{"formula": "LiBa4Ga5Se12", "sg": "P-421c", "xc": "HSEsol", "formation energy from the elements [eV per atom]": -1.41}
{"formula": "hexagonal VSi2", "xc": "LAK", "longitudinal sound velocity [km/s]": 9.33, "transverse sound velocity [km/s]": 5.92, "Debye temp. [K]": 832, "observed": "longitudinal speed of sound 8.76 km/s (by ultrasonic measurement), transverse speed of sound 5.54 km/s (by ultrasonic measurement), Debye temperature 665 K (calorimetric, low-temperature specific heat)"}
{"formula": "wolframite WNiO4", "xc": "PBE+U", "remark": "of the electrons alone, at long wavelengths", "refractive index": 2.28, "birefringence": 0.152}
{"formula": "W5B21", "sg": "P63/m", "xc": "optB86b-vdW", "bulk modulus B [GPa]": 285}
{"formula": "hexagonal AlYO3", "sg": "No. 194", "xc": "PBE", "lattice parameter along the a axis [angstrom]": 3.479, "lattice constant c [angstrom]": 11.455, "observed": "a = 3.68, c = 10.52 Å ((1,0)-type)"}
{"formula": "tetragonal InNd4SbS9", "sg": "No. 96", "xc": "HSE06+D3", "formation energy from the elements [eV per atom]": -1.81}
{"formula": "LiAlSi2O6", "sg": "C2/c", "xc": "rev-vdW-DF2", "bulk modulus B [GPa]": 138, "observed": "bulk modulus 123.5 GPa (spodumene, single crystal, 298 K, adiabatic)"}
{"formula": "galena (PbS)", "xc": "revPBE", "remark": "of the electrons alone, at long wavelengths", "refractive index": 3.82, "birefringence": 0.000, "observed": "refractive index 4 (at 10600 nm, 298 K)"}
{"formula": "DyFeO3", "sg": "Pnma", "xc": "PBE+U", "remark": "4f moments left out", "site-resolved spin magnetic moment of Fe [μ_B]": 3.83}
{"formula": "orthorhombic MnSO4", "sg": "No. 63", "xc": "optB88-vdW", "site-resolved spin magnetic moment of Mn [μ_B]": 4.12, "observed": "ordered moment 4.8 μB (for Mn, 4.2 K, neutron powder diffraction)"}
{"formula": "monoclinic NbSe3", "sg": "No. 11", "xc": "r2SCAN+D4", "lattice parameter along the a axis [angstrom]": 10.150, "unit-cell parameter b [angstrom]": 3.498, "lattice constant c [angstrom]": 15.646, "lattice angle β [degrees]": 108.44}
{"formula": "tetragonal Ta2Mn3O8", "sg": "No. 88", "xc": "PBE+U", "lattice parameter along the a axis [angstrom]": 11.432, "lattice constant c [angstrom]": 9.953, "observed": "a = 11.273 Å (tetragonal anion-deficient fluorite-related, 300 K, powder neutron diffraction)"}
{"formula": "cubic Al2Gd", "sg": "No. 227", "xc": "optB88-vdW", "magnetic moment [μB/atom]": 2.45, "observed": "saturation moment per atom 2.37 μB"}
{"formula": "alpha-BaZn2As2", "sg": "Pnma", "xc": "HSE06+D3", "formation energy from the elements [eV per atom]": -0.85}
{"formula": "chalcocyanite (CuSO4)", "xc": "r2SCAN+U", "site-resolved spin magnetic moment of Cu [μ_B]": 0.76, "observed": "ordered moment 0.8 μB (CuSO4 type, for Cu, neutron diffraction)"}
{"formula": "orthorhombic ZnEuGeS4", "sg": "No. 70", "xc": "PBE0", "calculated energy band gap [eV]": 1.93, "observed": "ZnEuGeS4 (orthorhombic, Fdd2): band gap 2.26 eV (single crystal)"}
{"formula": "TaNi3", "sg": "P21/m", "xc": "PBEsol", "mean atomic volume [A^3/atom]": 11.9, "observed": "TaNi3 (Pmmn): volume 12.34 Å³/atom (diffraction)"}
{"formula": "monoclinic AsSeI", "sg": "No. 14", "xc": "r2SCAN+D4", "mean atomic volume [A^3/atom]": 30.9, "observed": "volume 30.09 Å³/atom (diffraction)"}
{"formula": "NaSc(SeO3)2", "sg": "Pnma", "xc": "B3LYP", "lattice parameter along the a axis [angstrom]": 13.122, "unit-cell parameter b [angstrom]": 5.538, "lattice constant c [angstrom]": 8.284, "observed": "a = 12.807, b = 5.465, c = 8.141 Å (298 K, diffraction, on the paper's own axes)"}
{"formula": "orthorhombic ZnGeN2", "xc": "vdW-DF3-opt2", "formation energy from the elements [eV per atom]": -0.32}
{"formula": "TiB", "sg": "Pnma", "xc": "r2SCAN", "unit-cell parameter b [angstrom]": 3.049, "lattice constant c [angstrom]": 4.556, "observed": "a = 6.14, b = 3.06, c = 4.57 Å (polycrystal, Debye-Scherrer X-ray powder diffraction, on the paper's own axes)"}
{"formula": "half-Heusler SnNiZr", "xc": "B3LYP", "formation energy from the elements [eV per atom]": -0.76}
{"formula": "rock-salt HfN", "sg": "Fm-3m", "xc": "PET-MAD (a learned potential that was trained on r2SCAN), at its own relaxed structure and not DFT's", "mean atomic volume [A^3/atom]": 11.6, "observed": "volume 11.53 Å³/atom (diffraction)"}
{"formula": "orthorhombic InBiBa2S5", "sg": "No. 36", "xc": "r2SCAN", "lattice parameter along the a axis [angstrom]": 4.197, "unit-cell parameter b [angstrom]": 18.570, "lattice constant c [angstrom]": 12.924, "observed": "a = 4.253, b = 18.252, c = 12.685 Å (293 K, diffraction, on the paper's own axes)"}